Fe3(SO4)4·2H2O (P21/c): calculated and measured properties

Volume
- calculated, r2SCAN+U: 10.72 Å³/atom
- experiment: 10.63 Å³/atom (diffraction)